{"compound": "Ca2SrF6", "space_group": "P-3m1", "method": "PET-MAD-S 1.6 (machine-learned potential)", "formation energy from the elements [eV atom⁻¹]": -4.26}
{"compound": "rutile titanium dioxide", "observed": "formation enthalpy -912.7 kJ/mol (rutile, 298 K)", "method": "PBE", "remark": "doubtful: it includes the strain energy of another functional's geometry", "formation energy from the elements [eV atom⁻¹]": -2.99}
{"compound": "MgZn3Cl8", "space_group": "P1", "method": "LDA", "formation energy from the elements [eV atom⁻¹]": -1.50}
{"compound": "V2CO2", "space_group": "I-4m2", "system": "2D slab, layer number N = 1", "method": "PBE+D3(BJ)", "formation energy from the elements [eV atom⁻¹]": -1.17}
{"compound": "δ′-niobium nitride", "observed": "NbN (hexagonal): formation enthalpy -55.9 kcal/mol (298 K)", "method": "PBE", "remark": "doubtful: it includes the strain energy of another functional's geometry", "formation energy from the elements [eV atom⁻¹]": -1.11}
{"compound": "Al4CuPt", "space_group": "R-3m", "method": "r2SCAN", "formation energy from the elements [eV atom⁻¹]": -0.59}
{"compound": "GeSiCSn", "space_group": "P3m1", "method": "SevenNet-0 (machine-learned potential)", "formation energy from the elements [eV atom⁻¹]": 0.41}
{"compound": "Bi2ZnAlCu12", "space_group": "P-6m2", "method": "r2SCAN", "formation energy from the elements [eV atom⁻¹]": 0.12}
{"compound": "orthorhombic platinum monogermanide", "observed": "formation enthalpy -91 kJ/mol (by direct synthesis calorimetry)", "method": "PBE", "remark": "doubtful: it includes the strain energy of another functional's geometry", "formation energy from the elements [eV atom⁻¹]": -0.46}
{"compound": "ordered Sc0.6In0.2Al0.2N", "space_group": "I4mm", "method": "PBEsol", "formation energy from the elements [eV atom⁻¹]": -1.40}
{"compound": "Sb3GaSe4Te2", "space_group": "Cm", "method": "SevenNet-0 (machine-learned potential)", "remark": "doubtful: it includes the strain energy of another functional's geometry", "formation energy from the elements [eV atom⁻¹]": -0.25}
{"compound": "ZnSnSSe", "space_group": "R3m", "system": "2D slab, layer number N = 1", "method": "rev-vdW-DF2", "formation energy from the elements [eV atom⁻¹]": -0.46}